Relaxed structures from a DFT study of P on Se's site in GeSe2 (I-42d)

They can include metastable forms and reference structures, such as a clean host or a free molecule. Learned potentials proposed many of the starting structures, and made any amorphous part.

A periodic cell (Ge16PSe31, charge -1), relaxed in r2SCAN+rVV10 with forces of up to 0.14 eV/Å left:
48
Lattice="-11.5864 0 0 0 -11.5864 0 -5.7932 -5.7932 9.6418" pbc="T T T"
Ge -5.873 -11.522 0.01
Ge -0.106 -11.165 0.01
Ge -5.812 -5.834 0.018
P -10.731 -9.261 0.995
Se -0.892 -7.769 1.111
Se -7.293 -7.234 1.237
Se -10.116 -4.395 1.159
Se -4.377 -4.335 1.175
Se -7.294 -1.45 1.178
Se -1.391 -1.303 1.156
Se -4.424 -10.137 1.262
Ge -11.577 -2.873 2.261
Ge -5.821 -2.878 2.372
Ge -5.839 -8.658 2.472
Ge -10.829 -9.959 3.3
Se -10.11 -13.094 3.547
Se -13.336 -10.132 3.528
Se -13.062 -4.284 3.466
Se -4.379 -13.002 3.557
Se -4.402 -7.166 3.609
Se -7.211 -4.356 3.596
Se -7.24 -10.121 3.705
Se -10.254 -7.573 3.841
Ge -2.894 -2.847 4.728
Ge -2.909 -8.6 4.803
Ge -8.714 -2.966 4.782
Ge -8.587 -8.66 5.029
Se -13.002 -12.991 5.883
Se -10.2 -4.455 5.866
Se -7.29 -13.071 5.987
Se -13.068 -7.138 6.034
Se -4.333 -4.277 5.963
Se -4.346 -9.932 6.151
Se -7.153 -7.217 6.198
Se -10.011 -10.053 6.376
Ge -14.428 -11.492 7.082
Ge -8.774 -5.816 7.194
Ge -14.511 -5.694 7.238
Ge -8.68 -11.716 7.35
Se -7.504 -15.81 8.326
Se -15.736 -13.032 8.25
Se -12.964 -10.16 8.392
Se -13.083 -15.836 8.46
Se -10.235 -7.194 8.456
Se -10.131 -13.139 8.564
Se -7.224 -10.322 8.572
Se -16.007 -6.93 8.592
Ge -17.236 -11.769 9.584

A periodic cell (Ge16PSe31, atomic moments summing to 0.6 μB), relaxed in r2SCAN+rVV10 with forces of up to 0.14 eV/Å left:
48
Lattice="-11.5864 0 0 0 -11.5864 0 -5.7932 -5.7932 9.6418" pbc="T T T"
Ge -0.119 -11.236 0.046
P -10.681 -9.328 1.028
Se -0.856 -7.837 1.135
Se -4.404 -10.132 1.22
Se -7.28 -7.225 1.204
Se -10.122 -4.394 1.191
Se -4.363 -4.333 1.155
Se -7.276 -1.447 1.165
Se -1.439 -1.324 1.172
Ge -11.599 -2.87 2.282
Ge -5.822 -8.653 2.417
Ge -5.811 -2.885 2.353
Ge -10.977 -9.738 3.36
Se -10.127 -13.052 3.515
Se -13.057 -4.299 3.49
Se -4.377 -13.027 3.568
Se -13.334 -10.168 3.605
Se -4.353 -7.184 3.556
Se -7.24 -4.327 3.575
Se -7.248 -10.092 3.651
Se -10.253 -7.473 3.925
Ge -2.913 -2.881 4.748
Ge -8.703 -2.905 4.765
Ge -2.961 -8.599 4.866
Ge -8.532 -8.631 5.012
Se -13.022 -13.039 5.925
Se -10.168 -4.407 5.865
Se -7.252 -13.051 5.976
Se -4.361 -4.311 5.973
Se -4.39 -9.998 6.139
Se -13.087 -7.168 6.067
Se -10.003 -10.096 6.232
Se -7.12 -7.209 6.207
Ge -14.437 -11.52 7.101
Ge -8.741 -5.778 7.185
Ge -8.672 -11.726 7.322
Ge -14.522 -5.699 7.257
Se -15.807 -13.033 8.248
Se -7.438 -15.805 8.335
Se -13.06 -15.849 8.444
Se -12.978 -10.156 8.368
Se -10.193 -7.186 8.421
Se -10.15 -13.132 8.515
Se -7.253 -10.34 8.611
Se -15.989 -6.955 8.625
Ge -11.645 -17.336 9.629
Ge -17.241 -11.759 9.626
Ge -11.6 -11.61 9.632
